Calculated properties

Compound	Space group	Method	Remark	Energy of formation [eV/atom]	experiment
Y₂AsSb	P3̄m1	SOGGA	doubtful: it includes the strain energy of another functional's geometry	-1.27	-
Sr2Mn2CP2	C2/m	PET-OMat-S (machine-learned potential)	-	-0.66	-
Mg₂Fe₃In	R3̄m	DFT-PBEsol	-	0.15	-
Na2GaBO4	I-4	RPA@r2SCAN	doubtful: it includes the strain energy of another functional's geometry	-2.25	-
Ru₄FeAl₃	P4/mmm	MACE-MPA-0 (machine-learned potential)	-	-0.51	-
Cu₂GeSe₃	Cm	DFT-r2SCAN	-	-0.23	Cu2GeSe3 (Cc): formation enthalpy -173.9 kJ/mol (powder, 298 K, EMF with a solid Cu+ electrolyte)
ZnGa4As4S	R3m	DFT-r2SCAN	-	-0.54	-
Sc₂Pd₃Ag	P4mm	DFT-HSE06	doubtful: it includes the strain energy of another functional's geometry	-0.84	-
Ta₃WGe₃	R3m	DFT-PBEsol	-	0.14	-
Zr₃PtNiAgAl₃	P6̄2c	DFT-PBEsol	-	-0.67	-
NbMoCo₃Al₃	Pmm2	DFT-PBEsol	-	-0.16	-
Rh₄NiSi₂	R3̄m	RPA@r2SCAN	-	-0.52	-